DFT results

According to B3LYP, eitelite Na₂Mg(CO₃)₂ has a volume of 10.7 Å³/atom. Measurements on it find a volume of 10.52 Å³/atom (diffraction).
At the PBE+U level, MnPSe₃ in R-3, #148 (remark: in its own antiferromagnetic order) shows a magnetic moment of 0.00 μB/atom.
At the DFT-r2SCAN level, magnesite (MgCO₃) shows an electronic permittivity of 2.66.
According to BEEF-vdW, MnSiO3 in P21/c has a spin moment of Mn of 4.14 μB.
At the PBE0 level, Th3P4-type La₃Te₄ shows a volume of 32.1 Å³/atom. When La3Te4 (I-43d) is measured, the volume is 31.88 Å³/atom (diffraction).
According to LAK, LuNi2B2C in I4/mmm has a lattice constant a of 3.476 Å and a lattice constant c of 10.656 Å. As measured, LuNi2B2C (I4/mmm) has a = 3.472 Å (298 K).
According to r2SCAN+rVV10, TlCl in Pm-3m has a formation energy of -1.21 eV/atom. Measurements on it find a formation enthalpy of -204.1 kJ/mol (298 K).
According to optB88-vdW, A15 Nb₃Sn in Pm-3n, #223 has a longitudinal speed of sound of 4.81 km/s, a transverse speed of sound of 1.78 km/s and a Debye temperature of 225 K. In experiments on Nb3Sn (Pm-3n), the Debye temperature is 234 K (A15).
At the PET-OMat (a learned potential that was trained on PBE), at its own relaxed structure and not DFT's level, L21 Ni₂TiIn shows a formation energy of -0.35 eV/atom. As measured, it has a formation enthalpy of -114 kJ/mol, or -0.2954 eV/atom (298 K, direct reaction calorimetry).
At the RPA level, mercury fluoride (HgF₂) in Fm-3m, #225 (structure relaxed at the r²SCAN level) shows a formation energy of -1.51 eV/atom. When HgF2 (Fm-3m) is measured, the formation enthalpy is -422.6 kJ/mol (cubic, 298 K).
According to r2SCAN+rVV10, C14 LaOs₂ has a magnetic moment of 0.00 μB/atom.
According to RPA, GdRu₂ intermetallic in P6₃/mmc, #194 (structure relaxed at the r²SCAN level) has a formation energy of -0.21 eV/atom. In experiments on it, the formation enthalpy is -65.1 kJ/mol, or -0.2249 eV/atom (powder, direct synthesis calorimetry).